tetragonal Ti3MoGe2 (P4/mmm, #123) was studied in PET-MAD-S 1.6 (machine-learned potential), where its volume equals 16 Å³ per atom. tetragonal Ti2V2NiZn (I-4m2, #119) was studied in HSEsol, where its volume equals 14 Å³ per atom. FeB-type titanium monosilicide ((100) plane strained biaxially by -0.8%) was studied in PET-MAD-S 1.6 (machine-learned potential), where its lowest optical phonon at the zone centre (negative if imaginary) equals 165.5 cm⁻¹. Within AM05, WNi4 (I4/m) is found to have a volume of 11 Å³ per atom. Experiment gives WNi4 (I4/m) a volume of 11.67 Å³/atom (diffraction). Within HSEsol, D022 VPt3 ([110] axis strained uniaxially by +1.5%) is found to have a magnetic moment of 0.3 μB per atom. In experiments on unstrained VPt3 (I4/mmm), the saturation moment per atom is 0.025 μB (4.2 K, high-field magnetization to 150 kOe). monoclinic MgCdHg2Se4 (Cm, #8) was studied in MACE-MPA-0 (machine-learned potential), where its bulk modulus equals 40 GPa. rhombohedral LiLaSe2 (R-3m, #166) was studied in PBE0-1/3, where its calculated smallest direct gap equals 4.457 eV. Zn2Al3InO8 (R-3m) was studied in HSE06 (remark: doubtful: it includes the strain energy of another functional's geometry), where its energy of mixing from ZnAl2O4 and ZnIn2O4 in the Fd-3m structure equals 50.68 meV/atom. rhombohedral CdHg2ZnS4 (R3m, #160) was studied in PBEsol+D3(BJ), where its calculated smallest direct gap equals 0.429 eV. ScGaCO (R-3m) was studied in PBEsol, where its volume equals 12 Å³ per atom. Within CHGNet 0.3.0 (machine-learned potential), orthorhombic Ti5Ru (Cmmm, #65) ([100] axis strained uniaxially by +1%) (remark: doubtful: it relaxed to a cell whose proportions differ from the given one's by over 8%; without LO-TO splitting) is found to have a highest zone-center phonon of 199 cm⁻¹. tetragonal Pb2SeTe (P4/nmm, #129) ((001) plane strained biaxially by +2.4%) was studied in SOGGA, where its lowest optical phonon at the zone centre (negative if imaginary) equals -44.75 cm⁻¹. Within LDA, trigonal InAuZrCl6 (P3m1, #156) (remark: doubtful: it includes the strain energy of another functional's geometry) is found to have a formation energy of -1.2 eV per atom. orthorhombic AgInSe (Cmcm, #63) was studied in LDA (remark: doubtful: it includes the strain energy of another functional's geometry), where its formation energy equals 0.0 eV per atom. Within PET-OMAD-S (machine-learned potential), CuAu-type copper indium selenide is found to have a mean lattice thermal conductivity at 300 K of 6.256 W/(m K), a lattice thermal conductivity across the c axis at 300 K of 6.555 W/(m K), a lattice thermal conductivity along the c axis at 300 K of 5.660 W/(m K) and a mean lattice thermal conductivity at 300 K with a single isotope of each element of 6.310 W/(m K). As measured, CuInSe2 (I-42d) has a thermal conductivity of 3.7 W/(m K) (298 K). As measured, CuInSe2 (chalcopyrite, I-42d) has a thermal conductivity of 3.7 W/(m K) (300 K) and a thermal conductivity of 0.09 W/(cm K), or 9 W/(m K). rhombohedral HgBe3S3Se (R3m, #160) ([11-20] axis strained uniaxially by +1%) was studied in HSE06, where its calculated smallest direct gap equals 2.250 eV. Within r²SCAN, Ba6Te2S3Se (C2) is found to have a density of 4.654 g/cm³, a mean distance to the nearest neighbour of 3.236 Å, a lattice constant a of 8.191 Å, a lattice constant b of 14.20 Å, a lattice constant c of 8.149 Å and a β of the conventional cell of 109.2 °. Within r²SCAN, Zn2SeTe (P-4m2) is found to have a formation energy of -0.7 eV per atom. Within PBEsol, cubic Sr3CaO4 (Pm-3m, #221) is found to have a lowest optical phonon at the zone centre (negative if imaginary) of 70.16 cm⁻¹. Within LDA, monoclinic Si2SnGe (Cc, #9) ([001] axis strained uniaxially by +1%) is found to have an energy relative to the unstrained cell of 0.932 meV/atom and a uniaxial stress, positive in tension of 1.300 GPa. Within r²SCAN, TaNb3Ni2 (Amm2) (-0.8% biaxial strain in the (100) plane) (remark: without LO-TO splitting) is found to have a highest zone-center phonon of 259 cm⁻¹. Within r²SCAN+SOC, B2 NiMn ([111] axis strained uniaxially by +1.5%) is found to have a density of states within about 0.2 eV of the Fermi level of 0.535 states/eV per atom, a largest spin moment on one atom of 3.863 μB and a largest orbital moment on one atom, in size of 0.048 μB. monoclinic Ni4TeS3 (Pm, #6) was studied in r²SCAN+rVV10, where its volume equals 17 Å³ per atom. Within CAM-B3LYP, orthorhombic Cu2CdGeS2Se2 (Fmm2, #42) ((001) plane strained biaxially by -3.6%) is found to have a lowest optical phonon at the zone centre (negative if imaginary) of 61.35 cm⁻¹.